With PBE, we obtain for Nb$_{5}$C$_{2}$N$_{3}$ in R-3m, rhombohedral (+0.5% isotropic strain within the (10-10) plane) (remark: doubtful) a density of states within about 0.2 eV of the Fermi level of 0.411 states/eV per atom. Calculations on ordered NiGe$_{0.25}$Si$_{0.75}$ in Pm, monoclinic with LDA yield a density of states within about 0.2 eV of the Fermi level of 0.301 states/eV per atom. With r2SCAN, we obtain for ZrSnS$_{2}$ in R-3m, rhombohedral a density of states within about 0.2 eV of the Fermi level of 0.529 states/eV per atom and a mean Fermi velocity of 5.788 10⁵ m/s. Calculations on FeScGe in P-62m, hexagonal (under biaxial strain of +1% in the (10-10) plane, other dimensions fixed) with LDA yield a density of states within about 0.2 eV of the Fermi level of 1.137 states/eV per atom, a spin polarisation near the Fermi level of -51.50 % and a largest spin moment on one atom of 1.779 μB. As measured, FeScGe (P-62m) has an ordered moment of 0.53 μB (for Fe, at 4 K, by neutron diffraction, on a single crystal). Calculations on cubic Laves phase LaAl2 in Fd-3m with revPBE yield a density of states within about 0.2 eV of the Fermi level of 0.641 states/eV per atom. With SCAN, we obtain for Na2AuAlCl6 in P4/mmm (remark: doubtful) a density of states within about 0.2 eV of the Fermi level of 0.058 states/eV per atom. Calculations on SnIn$_{2}$Ag$_{3}$ in P4/mmm, tetragonal (under uniaxial strain of +0.75% in the [100] direction) with LDA yield a density of states within about 0.2 eV of the Fermi level of 0.368 states/eV per atom, an energy relative to the unstrained cell of 0.141 meV/atom and a uniaxial stress, positive in tension of 0.316 GPa. With LDA, we obtain for Ni$_{2}$Al$_{3}$ in R-3m, rhombohedral (+1% isotropic strain within the (11-20) plane) a density of states within about 0.2 eV of the Fermi level of 0.629 states/eV per atom. With rev-vdW-DF2, we obtain for MoNbSe$_{4}$ in P-6m2, hexagonal (-1.5% isotropic strain within the (0001) plane) a density of states within about 0.2 eV of the Fermi level of 0.465 states/eV per atom, an energy relative to the unstrained cell of 6.450 meV/atom and a mean in-plane stress, positive in tension of -3.094 GPa. With PBE, we obtain for B2 AlPd in Pm-3m (-0.8% uniaxial strain along [110]) a density of states within about 0.2 eV of the Fermi level of 0.325 states/eV per atom, an energy relative to the unstrained cell of 0.304 meV/atom and a uniaxial stress, positive in tension of -0.988 GPa. With LAK, we obtain for SnNi$_{2}$ in P6$_{3}$/mmc, hexagonal a density of states within about 0.2 eV of the Fermi level of 0.629 states/eV per atom. Calculations on FeAu2Ni in P4/mmm with PBEsol (remark: not the ground state) yield a density of states within about 0.2 eV of the Fermi level of 1.315 states/eV per atom, a mean Fermi velocity of 2.413 10⁵ m/s, a spin polarisation near the Fermi level of -74.50 % and a largest spin moment on one atom of 2.955 μB. With WC, we obtain for Al$_{6}$WNb in P4/mmm, tetragonal (at 4 gigapascals) a density of states within about 0.2 eV of the Fermi level of 0.442 states/eV per atom. Calculations on Si$_{2}$VMo$_{2}$N$_{5}$ in R3m, rhombohedral (under uniaxial strain of -1.5% in the [0001] direction) with LDA yield a density of states within about 0.2 eV of the Fermi level of 0.484 states/eV per atom. With PBE, we obtain for MoWN2 in P4/mmm a density of states within about 0.2 eV of the Fermi level of 0.663 states/eV per atom and a mean Fermi velocity of 5.736 10⁵ m/s. With PBE, we obtain for Ti$_{3}$NbSi$_{2}$Ge$_{2}$ in Pmmm, orthorhombic a density of states within about 0.2 eV of the Fermi level of 0.624 states/eV per atom. Calculations on WGeSi in Cm, monoclinic with PBE yield a density of states within about 0.2 eV of the Fermi level of 0.180 states/eV per atom. With PBEsol, we obtain for cobalt(II) selenide (CoSe) in P6$_{3}$/mmc, hexagonal a density of states within about 0.2 eV of the Fermi level of 0.936 states/eV per atom and a mean Fermi velocity of 3.534 10⁵ m/s. With revPBE, we obtain for rock-salt InN in Fm-3m (remark: doubtful) a density of states within about 0.2 eV of the Fermi level of 0.016 states/eV per atom. Calculations on VTiO$_{4}$ in I-4m2, tetragonal (+0.75% isotropic strain within the (110) plane) with PBEsol yield a density of states within about 0.2 eV of the Fermi level of 0.523 states/eV per atom, a spin polarisation near the Fermi level of 89.83 %, a largest spin moment on one atom of 0.912 μB, an energy relative to the unstrained cell of 0.680 meV/atom and a mean in-plane stress, positive in tension of 1.489 GPa. With LDA, we obtain for MnMgAs$_{2}$ in R3m, rhombohedral a density of states within about 0.2 eV of the Fermi level of 0.560 states/eV per atom, a mean Fermi velocity of 3.729 10⁵ m/s, a spin polarisation near the Fermi level of 12.80 % and a largest spin moment on one atom of 2.414 μB. Calculations on InAg$_{3}$ in Cmmm, orthorhombic with PBE yield a density of states within about 0.2 eV of the Fermi level of 0.267 states/eV per atom. With PBEsol, we obtain for InTe2 in P-3m1 (-1% biaxial strain in the (001) plane) a density of states within about 0.2 eV of the Fermi level of 0.585 states/eV per atom. With LDA+U, we obtain for tetragonal Pb2CuCdO4 in P4/mmm (at 6 gigapascals) a density of states within about 0.2 eV of the Fermi level of 0.102 states/eV per atom.